InTe [P6₃/mmc] | GW (G0W0@r2SCAN) | calculated Eg: 1.26 eV [expt.: InTe (P63/mmc): band gap 1.8 eV (film, 2 layers, scanning tunnelling spectroscopy)]